Simulation summary

At the r2SCAN level, IrTcZr2 (Fm-3m, #225) shows a ρph(300 K) along the best-conducting direction (r2SCAN) of 7.84 μΩ·cm, a maximum-to-minimum directional resistivity ratio from the r²SCAN functional of 1, a phonon-limited resistivity at 77 K from the Ziman formula (r2SCAN) of 0.98 μΩ·cm, a temperature coefficient of resistivity (TCR) due to electron-phonon scattering at 300 K, calculated with r2SCAN of 0.373 % per K, a Drude relaxation time at 300 K of 38.7 fs and a plasma energy ħω_p (r2SCAN) of 4.01 eV.
According to r2SCAN+rVV10, SrRaAs2 (P-62m, #189) has an atomic volume of 35 Å^3/atom.
At the PBEsol level, ordered Ba0.5Ca0.5B4O7 (Pm, #6) shows an enthalpy of formation of -2.7 eV atom⁻¹.
At the PBEsol level, AlLiRb2F6 (Fm-3m, #225) shows an atomic volume of 13 Å^3/atom.
According to r2SCAN, Pd2Rh4Nb3B6 (P1, #1) has a ρ of 9.39 g/cm^3, a cohesion energy of 6.28 eV atom⁻¹ and a total DOS at the Fermi energy of 0.207 per eV per atom.
According to HSE06, B1 strontium telluride has a calculated Eg of 2.4 eV. Experimentally, it has a smallest direct gap of 3.6 eV (optical spectroscopy).
At the r2SCAN level, lithium tetrafluoroborate (Cmcm, #63) (remark: without LO-TO splitting) shows a highest optical phonon frequency at Γ of 1170 1/cm.
According to LDA against the same structure, SnCuSc (P63mc, #186) (compare: structure) has a LDA energy relative to the lower-energy structure reported for its trial of 7 meV atom⁻¹.